{"compound": "beta-Lu₂Si₂O₇", "method": "r²SCAN", "mean atomic volume [A^3/atom]": 12.5, "experiment": "volume = 12.51 Å³/atom (293 K, diffraction)"}
{"compound": "Y₂Os₃Si₅", "space_group": "P4/mnc", "method": "r²SCAN", "mean atomic volume [A^3/atom]": 16.2}
{"compound": "Sc₇V₉O₂₄", "space_group": "P1", "method": "r2SCAN+U", "mean atomic volume [A^3/atom]": 11.1}
{"compound": "NbCo2", "space_group": "Fd-3m", "method": "DFT-LDA", "mean atomic volume [A^3/atom]": 11.9, "experiment": "volume = 12.95 Å³/atom (diffraction)"}
{"compound": "Y₃TaN₄", "space_group": "Cmmm", "method": "r²SCAN", "mean atomic volume [A^3/atom]": 13.2}
{"compound": "PbLu₃Bi₈Sc₄Te₂₄", "space_group": "R3m", "method": "r2SCAN+rVV10", "mean atomic volume [A^3/atom]": 33.3}
{"compound": "K2Mg4TiF14", "space_group": "C2/m", "method": "r²SCAN", "mean atomic volume [A^3/atom]": 12.5}
{"compound": "K₆LiAl₃Ge₂O₁₂", "space_group": "P1", "method": "r²SCAN", "mean atomic volume [A^3/atom]": 14.6}
{"compound": "Zr₁₂Au₄C₉Bi₆", "space_group": "P-31m", "method": "r²SCAN", "mean atomic volume [A^3/atom]": 18.6}
{"compound": "V₆CN", "space_group": "P2₁/c", "method": "r²SCAN", "mean atomic volume [A^3/atom]": 11.7}
{"compound": "Ti₃C₂O", "space_group": "P6₃/mmc", "method": "r²SCAN", "mean atomic volume [A^3/atom]": 10.1}
{"compound": "Mg₃Te₂I₂", "space_group": "P-3m1", "method": "r²SCAN", "mean atomic volume [A^3/atom]": 30.5}
{"compound": "RbBa₃Zr₄O₁₂", "space_group": "Im-3m", "method": "r²SCAN", "mean atomic volume [A^3/atom]": 14.9}
{"compound": "Na₃Zn₂SbO₆", "space_group": "C2/m", "method": "r²SCAN", "mean atomic volume [A^3/atom]": 11.1}
{"compound": "Hf₁₅NbGe₁₆", "space_group": "Cm", "method": "r²SCAN", "mean atomic volume [A^3/atom]": 18.1}
{"compound": "Zr₈Ru₂N₅", "space_group": "P4/mmm", "method": "r²SCAN", "mean atomic volume [A^3/atom]": 14.2}
{"compound": "SrLa₂Cu₂ZnTe₃Se₃", "space_group": "Cm", "method": "r2SCAN+rVV10", "mean atomic volume [A^3/atom]": 28.7}
{"compound": "SrSi4O9", "space_group": "P321", "method": "r²SCAN", "mean atomic volume [A^3/atom]": 11.3}
{"compound": "La₃Al₅O₁₂ garnet", "method": "r²SCAN", "mean atomic volume [A^3/atom]": 11.9}
{"compound": "GeNb₂MoS₆", "space_group": "P6₃/mcm", "method": "r2SCAN+rVV10", "mean atomic volume [A^3/atom]": 19.1}
{"compound": "Ti₈C₄N", "space_group": "R-3m", "method": "r²SCAN", "mean atomic volume [A^3/atom]": 12.2}
{"compound": "Zr₂Fe₂GeSi", "space_group": "Pmma", "method": "r²SCAN", "mean atomic volume [A^3/atom]": 16.0}
{"compound": "KBiO3", "space_group": "R-3c", "method": "r²SCAN", "mean atomic volume [A^3/atom]": 17.1}
{"compound": "TlScSiSeS₃", "space_group": "P2₁", "method": "r²SCAN", "mean atomic volume [A^3/atom]": 24.0}